DFT results

With DFT-HSE06, we obtain for MgY2 [I4/mmm] (ε_biax = +2.25% in the (100) plane) a calculated band gap of 0.00 eV.
With DFT-r2SCAN, we obtain for Y3Cu4Ge4 [Immm] an electronic DOS in a window of about ±0.4 eV centered on the Fermi energy of 0.218 states/eV per atom, a G_VRH of 73.52 GPa, a Young's modulus (Voigt–Reuss–Hill average) of 179.3 GPa, a Poisson's ratio (Voigt–Reuss–Hill average) of 0.219, a longitudinal sound velocity v_l (polycrystalline) of 5.404 km s⁻¹ and a transverse acoustic velocity v_T in polycrystalline form of 3.240 km s⁻¹.
Calculations on Xe [Im-3m] (at a pressure of 1.5 GPa) with DFT (LDA) yield a calculated direct gap E_g,dir of 5.981 eV. In the lab, Xe (Fm-3m) at ambient pressure shows a band gap of 9.3 eV (exciton series limit in absorption and reflection).
With SevenNet-l3i5 (machine-learned potential), we obtain for B2 RhTi [Pm-3m] a volume of 15.1 Å3/atom. In the lab, RhTi (P4/mmm) shows a volume of 14.60 Å³/atom (diffraction).
Calculations on HfTaTeSSe2 [C2/m] (ε_biax = +1.6% in the (010) plane) with HSE06+D3(BJ) yield a calculated band gap of 0.00 eV.
With HISS, we obtain for C18H10Se4 [P-1] a calculated band gap of 1.17 eV.
With PET-OMat-S (machine-learned potential), we obtain for ZrTiPd2Si2 [P-4m2] (P-4m2 ordering, 33% unlike pairs) an energy measured from that of the P-4m2 ordering with an unlike-pair fraction of 100% of 477.9 meV/atom.
With SevenNet-l3i5 (machine-learned potential), we obtain for ZrTaSi [P-62m] a G_VRH of 46.08 GPa, a Young's modulus (Voigt–Reuss–Hill average) of 125.6 GPa, a single-crystal elastic constant C11 of 227.5 GPa, a single-crystal elastic constant C12 of 127.7 GPa, a single-crystal elastic constant C13 of 129.6 GPa and a single-crystal elastic constant C33 of 168.3 GPa.
With DFT-PBEsol, we obtain for Zn2Pb2GeO8 [C2/m] (in the unit cell of Zn2Sn2GeO8) an electron effective mass m* of 0.23 mₑ.
With DFT-PBEsol, we obtain for Ba2LuWO6 [P4/mmm] (uniaxial strain ε = +2% along [100]) an electronic DOS in a window of about ±0.2 eV centered on the Fermi energy of 0.270 states/eV per atom, an elastic strain energy of 4.158 meV/atom and a uniaxial stress (tension positive) of 4.777 GPa.
With DFT-r2SCAN, we obtain for BaCoC2O6 [R-3m] (spins antiparallel between neighbouring (10-11) planes) a volume of 12.2 Å3/atom.
With HISS, we obtain for Sc3Hf2ZrRu3Ir3 [Imm2] an electronic DOS in a window of about ±0.4 eV centered on the Fermi energy of 0.108 states/eV per atom.